First-principles data

When HfVB4 in P6/mmm is calculated with isotropic Eliashberg theory in PBEsol, the superconducting temperature by isotropic Eliashberg theory is 0.0 K. We ran isotropic Eliashberg theory in r²SCAN on Ti<sub>2</sub>ZnN MAX phase and found that its superconducting temperature by isotropic Eliashberg theory is 0.8 K. When SrIn<sub>5</sub> in P6/mmm is calculated with isotropic Eliashberg theory in r²SCAN, the superconducting temperature by isotropic Eliashberg theory is 4.7 K. We ran isotropic Eliashberg theory in r²SCAN on Sr<sub>2</sub>PdAl<sub>2</sub> in C2/c and found that its superconducting temperature by isotropic Eliashberg theory is 0.3 K. When LaCu<sub>2</sub>Ga<sub>5</sub> in Immm is calculated with isotropic Eliashberg theory in r²SCAN, the superconducting temperature by isotropic Eliashberg theory is 0.4 K. We ran isotropic Eliashberg theory in PBEsol on Zr<sub>2</sub>Te<sub>3</sub> in R-3 and found that its superconducting temperature by isotropic Eliashberg theory is 0.5 K. When Zr<sub>3</sub>GeN in Cmcm is calculated with isotropic Eliashberg theory in r²SCAN, the superconducting temperature by isotropic Eliashberg theory is 0.2 K. When TmRuZn in Pnma is calculated with isotropic Eliashberg theory in r²SCAN, the superconducting temperature by isotropic Eliashberg theory is 0.0 K. When Ta<sub>8</sub>Ru in R-3 (spin-orbit: if heavy) is calculated with Eliashberg theory (on r²SCAN's linear response, with PBEsol's spin-orbit correction), the superconducting temperature by isotropic Eliashberg theory is 2.8 K, the superconducting temperature by anisotropic Eliashberg theory in r2SCAN, with any correction for spin-orbit coupling is 2.9 K, the electron-phonon coupling λ is 0.63, the logarithmic mean energy of the phonons that couple in r2SCAN, with any correction for spin-orbit coupling is 13.8 meV, the Sommerfeld coefficient γ in r2SCAN, with any correction for spin-orbit coupling is 34.11 mJ/(mol K²) and the London penetration depth without defects in r2SCAN, with any correction for spin-orbit coupling is 50 nm. We ran isotropic Eliashberg theory in r²SCAN on ZrRu<sub>3</sub>B in Pm-3m and found that its superconducting temperature by isotropic Eliashberg theory is 0.0 K. We ran isotropic Eliashberg theory in r²SCAN on Y4MgAg3 in Pmmm and found that its superconducting temperature by isotropic Eliashberg theory is 0.6 K. When ZrGe<sub>2</sub> in Cmcm is calculated with isotropic Eliashberg theory in r²SCAN, the superconducting temperature by isotropic Eliashberg theory is 0.0 K. In experiments on it, the superconducting temperature is 0.3 K (oC12 (ZrSi2)). When Pb2Pr4Cl3 in P-3m1 is calculated with isotropic Eliashberg theory in r²SCAN, the superconducting temperature by isotropic Eliashberg theory is 0.8 K. When hexagonal NbSi<sub>2</sub> is calculated with isotropic Eliashberg theory in PBEsol, the superconducting temperature by isotropic Eliashberg theory is 0.2 K. In the lab, NbSi2 (P6222) shows a superconducting temperature of 0.13 K. When L12 MgAg<sub>3</sub> is calculated with isotropic Eliashberg theory in r²SCAN, the superconducting temperature by isotropic Eliashberg theory is 0.0 K. When CsCl-type NiSi is calculated with isotropic Eliashberg theory in r²SCAN, the superconducting temperature by isotropic Eliashberg theory is 0.8 K. When Ti3Cu2 in P4/nmm (spin-orbit: if heavy) is calculated with isotropic Eliashberg theory in r²SCAN, the superconducting temperature by isotropic Eliashberg theory is 0.0 K. When Sc2TiN3 in Immm is calculated with isotropic Eliashberg theory in r²SCAN, the superconducting temperature by isotropic Eliashberg theory is 0.7 K. We ran isotropic Eliashberg theory in r²SCAN on Y<sub>2</sub>Ir<sub>3</sub>Si in R-3m and found that its superconducting temperature by isotropic Eliashberg theory is 2.5 K. We ran isotropic Eliashberg theory in r²SCAN on AgCd<sub>5</sub> in Cm and found that its superconducting temperature by isotropic Eliashberg theory is 0.0 K. When Zr<sub>6</sub>ZnBi<sub>2</sub> in P-62m is calculated with isotropic Eliashberg theory in PBEsol, the superconducting temperature by isotropic Eliashberg theory is 0.0 K. We ran isotropic Eliashberg theory in r²SCAN on Y<sub>2</sub>ZnO<sub>2</sub> in I4/mmm and found that its superconducting temperature by isotropic Eliashberg theory is 0.0 K. We ran isotropic Eliashberg theory in r²SCAN on permingeatite (Cu<sub>3</sub>SbSe<sub>4</sub>) and found that its superconducting temperature by isotropic Eliashberg theory is 0.0 K. When Rh<sub>4</sub>Pd<sub>2</sub>In<sub>2</sub>C in P4/mmm is calculated with isotropic Eliashberg theory in r²SCAN, the superconducting temperature by isotropic Eliashberg theory is 0.3 K. We ran isotropic Eliashberg theory in r²SCAN on SrMgIn<sub>3</sub> in I-4m2 and found that its superconducting temperature by isotropic Eliashberg theory is 0.0 K. We ran isotropic Eliashberg theory in r²SCAN on WC-type VN and found that its superconducting temperature by isotropic Eliashberg theory is 0.0 K. In the lab, VN (Fm-3m) shows a superconducting temperature of 8.2 K. We ran isotropic Eliashberg theory in PBEsol on Zr<sub>5</sub>N<sub>6</sub> in C2/m and found that its superconducting temperature by isotropic Eliashberg theory is 7.6 K. We ran Eliashberg theory (on r²SCAN's linear response, with PBEsol's spin-orbit correction) on Sc<sub>3</sub>Te<sub>2</sub>Se<sub>2</sub> in C2/m (spin-orbit: if heavy) and found that its superconducting temperature by isotropic Eliashberg theory is 0.0 K, its superconducting temperature by anisotropic Eliashberg theory in r2SCAN, with any correction for spin-orbit coupling is 0.0 K, its electron-phonon coupling λ is 0.25, its logarithmic mean energy of the phonons that couple in r2SCAN, with any correction for spin-orbit coupling is 18.2 meV, its Sommerfeld coefficient γ in r2SCAN, with any correction for spin-orbit coupling is 9.66 mJ/(mol K²) and its product of λ and the phonons' mean square energy in r2SCAN, with any correction for spin-orbit coupling is 109 meV². We ran isotropic Eliashberg theory in r²SCAN on CaAgIn<sub>4</sub> in Cmcm and found that its superconducting temperature by isotropic Eliashberg theory is 0.5 K. We ran isotropic Eliashberg theory in r²SCAN on Sc<sub>2</sub>N in Fd-3m (spin-orbit: if heavy) and found that its superconducting temperature by isotropic Eliashberg theory is 0.2 K. We ran isotropic Eliashberg theory in r²SCAN on Sc2AlSi in Amm2 and found that its superconducting temperature by isotropic Eliashberg theory is 0.0 K. When Ti<sub>5</sub>Ge<sub>3</sub> in P6<sub>3</sub>/mcm is calculated with isotropic Eliashberg theory in r²SCAN, the superconducting temperature by isotropic Eliashberg theory is 0.0 K.